DFT results

Q: What does PBE give for Y2CoGa8 in P4/mmm (+2% uniaxial strain along [001])?
A: The cell volume per atom is 18 Å³/atom.

Task: estimate the PET-OMat-S (machine-learned potential) result for orthorhombic ordered Ti<sub>0.75</sub>Zr<sub>0.25</sub>Si in Pmmm, orthorhombic (-0.8% biaxial strain in the (010) plane).
Answer: cell volume per atom 15 Å³/atom

Task: estimate the PBEsol result for Nb6AlIn in Pm-3.
Answer: cell volume per atom 18 Å³/atom

Q: What does PBE+U give for monoclinic KNi<sub>2</sub>F<sub>6</sub> in C2/c, monoclinic?
A: The cell volume per atom is 15 Å³/atom.

Task: estimate the PBE result for monoclinic ordered In<sub>0.5</sub>Ga<sub>0.125</sub>Al<sub>0.375</sub>N in Cm, monoclinic (+0.5% biaxial strain in the (001) plane).
Answer: cell volume per atom 13 Å³/atom

Task: estimate the r2SCAN result for rhombohedral AgCrS<sub>2</sub> (silver chromium disulfide) in R3m, rhombohedral (-1% uniaxial strain along [0001]).
Answer: cell volume per atom 18 Å³/atom
When unstrained AgCrS2 (R3m) is measured, the volume is 18.11 Å³/atom (diffraction).

Task: estimate the rigid-ion Morse (force field) result for cubic strontium zirconate.
Answer: cell volume per atom 14 Å³/atom
In experiments on SrZrO3 (Pnma), the volume is 13.79 Å³/atom (diffraction).

Q: What does SevenNet-l3i5 (machine-learned potential) give for trigonal LaLuO<sub>3</sub> (lanthanum lutetium oxide) in P3m1, trigonal (+1% uniaxial strain along [0001])?
A: The cell volume per atom is 15 Å³/atom.

Task: estimate the AM05 result for rutile titanium dioxide in P4<sub>2</sub>/mnm, tetragonal.
Answer: cell volume per atom 10 Å³/atom
As measured, it has a volume of 10.41 Å³/atom (diffraction).

Task: estimate the r2SCAN result for cubic KOs<sub>2</sub>S<sub>6</sub> in Fd-3m, cubic (at 8 GPa).
Answer: cell volume per atom 21 Å³/atom

Q: What does r2SCAN give for tetragonal PtNiSi<sub>2</sub> in P4mm, tetragonal (+3% uniaxial strain along [100])?
A: The cell volume per atom is 13 Å³/atom.

Task: estimate the TPSS result for orthorhombic IrCu in Cmmm, orthorhombic.
Answer: cell volume per atom 13 Å³/atom